Task: estimate the PET-OMAD-S (machine-learned potential) result for MoHfTaP₃ (space group R3, rhombohedral).
Answer: formation energy -1.0 eV per atom

Task: estimate the LDA result for TaRbSCl₄ (space group C2, monoclinic).
Answer: volume 25 Å³ per atom

Task: estimate the GFN1-xTB (tight binding) result for TiMoSSe3 (space group P3m1) (remark: doubtful: it relaxed to a cell whose proportions differ from the given one's by over 8%; without LO-TO splitting).
Answer: highest zone-center phonon 313 cm⁻¹

Task: estimate the vdW-DF-cx result for Cd₃BeS₃Se (space group P3m1, trigonal) (under an applied pressure of 1 GPa).
Answer: computed smallest direct gap 0.933 eV

Task: estimate the HSE result for Al₅AgPd₄ (space group P4/mmm, tetragonal).
Answer: computed band gap 0.0 eV

Task: estimate the GGA-PBEsol result for RuNb₃ (space group Pm3̄n, cubic).
Answer: Poisson's ratio (Hill average) 0.345, longitudinal speed of sound in a polycrystal 5.892 km/s, transverse speed of sound in a polycrystal 2.866 km/s and elastic Debye temperature 376.0 K

Task: estimate the r²SCAN result for TaNbSb2 (space group Pmm2).
Answer: density 10.13 g/cm³, mean distance to the nearest neighbour 2.791 Å, lattice constant a 3.716 Å, lattice constant b 3.717 Å, lattice constant c 12.28 Å and mean distance from the Sb site to its 6 nearest neighbours 2.802 Å

Q: What does GGA-PBEsol give for Sc₄AsP₂Te (space group Cmmm, orthorhombic)?
A: The density of states within about 0.2 eV of the Fermi level is 0.257 states/eV per atom.

Q: What does GGA-PBEsol give for Rh₂Zr (space group P6₃/mmc, hexagonal) (keeping the NbRh₂ lattice)?
A: The resistivity from phonons at 300 K (in the basal plane) is 29.55 μΩ cm, the resistivity from phonons at 300 K (along c) is 13.60 μΩ cm, the electron-phonon coupling constant λ is 0.241 and the electrons' mean free path at 300 K is 8.683 nm.

Task: estimate the GGA-PBEsol result for CaCdBi2S4Br2 (space group C2/m).
Answer: computed band gap 1.8 eV

Q: What does GGA-PBEsol give for MgO (space group F4̄3m, cubic) (remark: without LO-TO splitting)?
A: The highest zone-center phonon is 495 cm⁻¹.
Experiment gives MgO (rocksalt, Fm-3m) a highest zone-centre phonon of 396.5 cm⁻¹ (single crystal, 295 K, infrared reflectance).

Task: estimate the HSE12s+SOC result for Pb₂Ag₂Ba (space group I4/mmm, tetragonal).
Answer: density of states within about 0.2 eV of the Fermi level 0.373 states/eV per atom

Q: What does SevenNet-l3i5 (machine-learned potential) give for Fe8CoNi3 (space group C2/m)?
A: The elastic Debye temperature is 392.6 K.

Q: What does HSE give for Zn₂HgCdTe₄ (space group P4̄m2, tetragonal) (remark: without LO-TO splitting)?
A: The highest zone-center phonon is 185 cm⁻¹.

Task: estimate the HSE result for Zn₃CaTe₄ (space group P4̄m2, tetragonal).
Answer: computed band gap 2.1 eV

Q: What does HSE give for Sc2In2S (space group R-3m)?
A: The density of states within about 0.2 eV of the Fermi level is 0.488 states/eV per atom, the shear modulus (Hill average) is 29.09 GPa, the Young's modulus (Hill average) is 76.50 GPa, the elastic constant C11 is 109.7 GPa, the elastic constant C12 is 29.07 GPa and the elastic constant C13 is 51.45 GPa.

Q: What does rVV10 give for TiIn₂Cl₆ (space group C2/m, monoclinic) (remark: doubtful)?
A: The hole mass (harmonic mean over directions) is 0.787 m_e.

Task: estimate the MACE-MPA-0 (machine-learned potential) result for AlAu₃ (space group P6̄m2, hexagonal).
Answer: volume 18 Å³ per atom

Task: estimate the HSE result for MnFe2Si (space group Fm-3m) (+1.5% uniaxial strain along [001], other dimensions held).
Answer: computed band gap 0.0 eV

Task: estimate the HSE result for In₄Sc₃Y (space group I4/mmm, tetragonal).
Answer: formation energy -0.5 eV per atom

Task: estimate the GGA-PBEsol result for K₂PoI₆ (space group I4/m, tetragonal) (remark: doubtful).
Answer: hole mass (harmonic mean over directions) 0.671 m_e

Task: estimate the HSE result for AlBN2 (space group P-4m2) (-1% biaxial strain in the (001) plane).
Answer: computed band gap 3.8 eV

Q: What does rMS-RPBEl give for Al₄CS₂O₂ (space group Cmc2₁, orthorhombic) (remark: doubtful: the cell and its end members may not have kept one structure)?
A: The energy of mixing from Al4CO4 and Al4CS4 in the Cmc21 structure is 108.6 meV/atom.

Q: What does SevenNet-0 (machine-learned potential) give for HfNaKF₆ (space group P312, trigonal)?
A: The shear modulus (Hill average) is 9.44 GPa, the Young's modulus (Hill average) is 24.66 GPa, the elastic constant C11 is 44.50 GPa, the elastic constant C12 is 24.28 GPa, the elastic constant C13 is 14.55 GPa and the elastic constant C33 is 19.48 GPa.

Q: What does r2SCAN+SOC give for CuTiSc (space group P4/nmm, tetragonal)?
A: The formation energy is -0.1 eV per atom.

Task: estimate the GGA-PBEsol result for InPdAu₂Cu (space group P3m1, trigonal).
Answer: density 12.75 g/cm³, mean distance to the nearest neighbour 2.600 Å, lattice constant a 4.334 Å, lattice constant c 5.432 Å and mean distance from the Pd site to its 8 nearest neighbours 2.802 Å

Task: estimate the MS-B86bl result for ScLaCuGa (space group F-43m).
Answer: formation energy -0.4 eV per atom

Q: What does DD-r2SCANH give for rocksalt BaO (ε_biax = +0.5% in the (110) plane)?
A: The computed band gap is 4.2 eV.
Measurements on unstrained BaO (rocksalt, Fm-3m) find a band gap of 4.0 eV.

Q: What does PET-MAD-S 1.6+D3(BJ) (machine-learned potential) give for CaSrBa₂O₄ (space group P2/m, monoclinic)?
A: The bulk modulus is 85 GPa.

Q: What does MACE-MPA-0 (machine-learned potential) give for InScSe₂ (space group P6₃/mmc, hexagonal)?
A: The shear modulus (Hill average) is 23.48 GPa, the Young's modulus (Hill average) is 57.33 GPa, the elastic constant C11 is 67.91 GPa, the elastic constant C12 is 17.11 GPa, the elastic constant C13 is 17.67 GPa and the elastic constant C33 is 67.25 GPa.

Task: estimate the DD-PBE0 result for TiZr₂HfO₈ (space group Cmmm, orthorhombic).
Answer: computed band gap 4.2 eV

Q: What does MACE-MPA-0 (machine-learned potential) give for SnBa₂Ge (space group Amm2, orthorhombic) (+2.25% (001) biaxial strain, out-of-plane dimension fixed)?
A: The lowest optical phonon at the zone centre (negative if imaginary) is 55.56 cm⁻¹.